At the the Boltzmann equation for a metal (r2SCAN, scaled by Ziman's formula, with PBEsol's spin-orbit correction) level, Zr₃SnN [Cmcm, no. 63] shows a ρph(77 K) from Ziman's formula (r2SCAN, with any SOC correction) of 4.98 uOhm cm.

According to r2SCAN, for the best-conducting or the mean polarisation, Ta2Al4C5 [R-3m] has a lowest plasmon resonance energy (max-conductivity or avg. polarization) of 1.53 eV.

According to HSE06, calcite-type ScBO₃ has a κL along a at 300 K (HSE06, BTE) of 18.77 W/mK, a lattice contribution to the thermal conductivity along b at 300 K (Boltzmann transport, HSE06 hybrid functional) of 18.77 W/mK, a c-axis κl at T = 300 K obtained by solving the BTE at the HSE06 level of 17.74 W/mK, a Λ at κ_cum/κL = 0.5 (HSE06 phonon BTE, 300 K) of 32.0 nm, a Tr(κL)/3 of the isotope-pure crystal at 300 K from the phonon Boltzmann equation with HSE06 of 18.63 W/mK and a τ_4ph⁻¹/τ_tot⁻¹ for heat-carrying phonons at T = 300 K (HSE06, Boltzmann equation) of 4.8 %. Experiment gives it a thermal conductivity of 23 W/(m K) (along c, 300 K, absolute steady-state longitudinal heat flow).

At the r²SCAN level, ordered Mg₀.₂₅Hg₀.₂₅Zn₀.₅Se [I4̄, no. 82] shows an electronic contribution to the dielectric constant from r2SCAN of 6.61.

At the PBEsol, with HSE06's band energies level, CaMg₂Sb₂ [P3̄m1, no. 164] shows an electron mobility weighted by the density-of-states effective mass to the power 3/2 of 140 cm2/V·s, a μ(m*_DOS/m0)^(3/2) for holes of 39 cm2/V·s, a μp in the basal plane of a uniaxial (tetragonal, trigonal or hexagonal) crystal of 150 cm2/V·s, an electron mobility along [001] (tetragonal) or [0001] (trigonal or hexagonal) of 60 cm2/V·s and an ambipolar electron-hole mobility of 168 cm2/V·s.

At the r2SCAN+U+rVV10 level, CaMoO₃ [Pnma, no. 62] shows a formation energy per atom of -2.65 eV/atom. In experiments on it, the formation enthalpy is -296 kcal/mol (298 K).

At the r2SCAN+U level, FeAs₂O₆ [P3̄1m, no. 162] shows a K0 of 163 GPa.

At the HSE06, on the structure from r2SCAN+U+rVV10, of the electrons alone, at long wavelengths level, inverse trirutile Cr2WO6 [P42/mnm] shows a birefringence magnitude of 0.135 and a n of 2.371.

At the r²SCAN level, the (100) Ta₃O₇F surface [Cmm2, no. 35] shows an ionization potential of 7.43 eV.

At the derived from displacements and Berry phases for the dielectric response (r2SCAN+U) level, alpha-Mn₂SiO₄ shows an ω_min of the polar optical modes of 162 cm⁻¹.

At the HSE06 level, Mg₂In₂Se₅ [P3̄m1, no. 164] shows a calculated energy band gap of 1.42 eV.

At the r2SCAN with independent particles and HSEsol's gap, at long wavelengths level, Tl₂CdSnTe₄ [I4̄2m, no. 121] (gap: own, wavelength: 589, thickness: 500) shows an independent-particle refractive index in the long-wavelength limit of 3.45 and a Δn(ω→0) in the IPA of 0.156.